Calculated properties

With PBEsol, we obtain for pyrite-type lead dioxide (space group Pa-3, No. 205) a mean atomic volume of 12.9 Å^3/atom. Experimentally, PbO2 (P42/mnm) has a volume of 13.87 Å³/atom (diffraction).

Calculations on the AgCu9(101) surface (space group P4/mmm, No. 123) (5.1 Å thick) with r2SCAN yield a specific surface energy of 1.66 J m-2.

With PBEsol, we obtain for SrMg2AuGa (space group I4mm, No. 107) an electronic density of states near the Fermi level (within about 0.2 eV) of 0.620 states/eV per atom.

Calculations on Br-site Te (Te_Br) (site 1 of 2) in KSr2InBr6 (space group R3, No. 146) (on 1 of 18 sublattice sites) with r2SCAN yield a ΔE_sub of 2.43 eV.

With vdW-DF-cx, we obtain for the TiRhP(10-10) surface (space group P-62m, No. 189) (10.8 Å thick) a work function of 3.47 eV.

Calculations on Y2FeAl6 (space group Fm-3m, No. 225) with MACE-MPA-0 (machine-learned potential) yield a ΔHf of -0.46 eV atom⁻¹.

Calculations on the neutral Zn vacancy (V_Zn) in Hg3ZnS4 (space group P-43m, No. 215) (32-atom supercell, referenced to the pure elements) with optB88-vdW (remark: doubtful: it includes the strain energy of another functional's geometry) yield an E_f of 3.33 eV.

Calculations on a neutral Rh vacancy (4-fold site) in MgRh6Si4 (space group P-6m2) (33-atom cell, from the pure elements) with mBEEF (remark: doubtful: it includes the strain energy of another functional's geometry) yield an E_f of 2.09 eV.

With HSEsol, we obtain for a (100)-oriented surface of Sc2Te3 (scandium(III) telluride) (space group Fddd, No. 70) (6.1 Å thick) a computed VBM–CBM gap of 0.97 eV.

With PBEsol, we obtain for Al-site Hg (Hg_Al) in Ca4Zn2Al (space group R-3m, No. 166) (on 1 of 4 sublattice sites) an electronic density of states near the Fermi level (within about 0.4 eV) of 0.676 states/eV per atom.

Calculations on Ti-site vanadium in TiMn3Ir2Al2 (space group P-4m2, No. 115) (on 1 of 4 sublattice sites) with PBEsol (remark: doubtful) yield an electronic density of states near the Fermi level (within about 0.4 eV) of 0.549 states/eV per atom, a near-EF spin polarization of 71.36 %, a net magnetic moment of the simulation cell (spin only) of 5.162 μ_B and a largest local spin magnetic moment μ_spin of 2.709 μ_B.

Calculations on Zr-site Bi (Bi_Zr) in Zr3O (space group R-3c, No. 167) (on 1 of 24 sublattice sites) with HSE06 (remark: doubtful: it includes the strain energy of another functional's geometry) yield a ΔE_sub of 1.36 eV.

With r2SCAN, we obtain for the NbW2Mo4(110) surface (space group I4mm, No. 107) (11.1 Å thick) an average nearest-neighbor distance ⟨dNN⟩ of 2.667 Å, a z_max − z_min of the slab's atomic positions of 9.091 Å and a smallest interatomic separation of 2.618 Å.

Calculations on MnFeSi2 (space group P4/mmm) with r2SCAN yield a cell length a of 3.885 Å and a cell length c of 2.737 Å.

With TM, we obtain for a neutral B interstitial in Pt7Ni (space group Fm-3m) (32-atom cell, from the pure elements) (remark: doubtful: it includes the strain energy of another functional's geometry) an E_f of -0.02 eV.

With HSE06, we obtain for the neutral In vacancy (V_In) (site 2 of 3) in In3Ga5P6As2 (space group R3m, No. 160) (48 atoms per supercell) (remark: doubtful: the moment doesn't fit the electron count, so bands are partly filled on this k-mesh) a computed energy gap between occupied and unoccupied states of 0.000 eV, a net magnetic moment of the simulation cell (spin only) of 1.999 μ_B and a largest local spin magnetic moment μ_spin of 0.342 μ_B.

Calculations on Cu substituting for Ni in ScRhNi4 (space group F-43m) (1 in 16) with r2SCAN yield an electronic density of states near the Fermi level (within about 0.4 eV) of 1.099 states/eV per atom, a near-EF spin polarization of -57.32 %, a net magnetic moment of the simulation cell (spin only) of 9.771 μ_B and a largest local spin magnetic moment μ_spin of 0.633 μ_B.

Calculations on neutral antisite Ge on the Si sublattice (Ge_Si) in La2Ni2GeSi (space group P4mm, No. 99) (24-atom supercell, referenced to the pure elements) with HSE06 (remark: doubtful: it includes the strain energy of another functional's geometry) yield an E_f of -0.03 eV.

With r2SCAN+rVV10, we obtain for the TaNbCo(110) surface (space group Fmmm, No. 69) (4.3 Å thick) (remark: doubtful: it includes the strain energy of another functional's geometry) a specific surface energy of 3.05 J m-2.

Calculations on Bi4Se4ICl3 (space group Pm, No. 6) with r2SCAN+SOC (remark: doubtful: it includes the strain energy of another functional's geometry) yield a BiSeI–BiSeCl mixing energy (Pnma endmembers as reference) of 9.585 meV/atom.

Calculations on Sn substituting for Sb in Zn2Si2As3Sb (space group C2) (1 in 4) with LDA (remark: doubtful: it includes the strain energy of another functional's geometry) yield a ΔE_sub of 0.77 eV.

With HSE06, we obtain for tetragonal scheelite bismuth vanadate (space group I4_1/a, No. 88) a computed maximum gap around the Fermi energy of 3.224 eV and a computed energy gap between occupied and unoccupied states of 3.224 eV.

With HSE06, we obtain for Cd4HgSeTe4 (space group Imm2, No. 44) a computed VBM–CBM gap of 1.02 eV.

With GAM, we obtain for Hf5RhSb2 (space group I4/mcm) an electronic density of states near the Fermi level (within about 0.4 eV) of 0.973 states/eV per atom.

Calculations on a neutral In vacancy (site 2 of 4) in In6P2As3Sb (space group Pmm2) (24-atom cell, from the pure elements) with r2SCAN (remark: doubtful) yield an E_f of 4.17 eV.

Calculations on Ga-site Sn (Sn_Ga) (site 1 of 4) in In2Ga4As5Sb (space group Pm, No. 6) (on 1 of 8 sublattice sites) with r2SCAN (remark: doubtful) yield a ΔE_sub of 1.02 eV.

Calculations on KNaZnSe2 (space group C2/c, No. 15) with PBEsol yield an average electron effective mass of 0.21 m_e.

With HSE06, we obtain for Rh-site Fe (Fe_Rh) in Ru5Rh2Al7 (space group P2/m, No. 10) (on 1 of 4 sublattice sites) an electronic density of states near the Fermi level (within about 0.4 eV) of 0.287 states/eV per atom, a near-EF spin polarization of -3.49 %, a net magnetic moment of the simulation cell (spin only) of 3.624 μ_B and a largest local spin magnetic moment μ_spin of 3.258 μ_B.

With r2SCAN, we obtain for the (110) surface of FePd3Cu (space group Cmcm) (7.6 Å film) a work function of 4.52 eV.

Calculations on a (010) film of TaIr2 (about 12 Å thick, with Co for the outermost Ir) with r2SCAN yield an electronic density of states near the Fermi level (within about 0.2 eV) of 0.516 states/eV per atom, a near-EF spin polarization of -18.36 % and a largest local spin magnetic moment μ_spin of 1.660 μ_B.

Calculations on the (100) surface of PdTi2Ge2 (space group P4/mbm) (6.4 Å film) with optB88-vdW (remark: doubtful: it includes the strain energy of another functional's geometry) yield a specific surface energy of 1.78 J m-2.

Calculations on the Mg5Sb(100) surface (space group Cmmm, No. 65) (6.6 Å thick) with r2SCAN+D3(BJ) yield a work function of 3.80 eV.